DFT results

Ge3SiO8 (space group C2/m, No. 12) by PBE0@PBE → computed smallest direct gap 4.923 eV
GaAl3Sb2As2 (space group Pm), +2% uniaxial strain along [010], other dimensions held by GLLB-SC → computed smallest direct gap 0.732 eV
MgZnAsF (space group P3m1, No. 156) by HSE06@PBE → computed smallest direct gap 1.990 eV
TiO2 (space group P42/nmc) by AM05 → computed smallest direct gap 2.449 eV; vs observed: TiO2 (anatase, I41/amd): smallest direct gap = 3.98 eV (experiment quoted from earlier work)
cubic lead titanate, under 12 GPa pressure by HSE06 → computed smallest direct gap 2.645 eV
brucite MgH2O2 (space group P-3m1), +6.75% shear strain between [0001] and [1-100] by GW (G0W0 from PBE) → computed smallest direct gap 7.410 eV
BST50 (space group P4mm, No. 99), uniaxially strained by -1.2% along [100] by PBEsol → computed smallest direct gap 2.419 eV; vs observed: BaSrTi2O6 (alloy, Pm-3m): smallest direct gap = 3.96 eV (film, optical transmittance)
h-boron nitride, under 1.5 GPa pressure by PBE0 → computed smallest direct gap 5.399 eV; vs observed: BN (hexagonal (layered), P63/mmc): smallest direct gap = 6.42 eV (film, 300 K, photocurrent excitation spectroscopy)